Benchmark for RbLi7Ge8 (P63mc)

Volume: calculated: r2SCAN 20.95 Å³/atom | expt.: 21.55 Å³/atom (diffraction)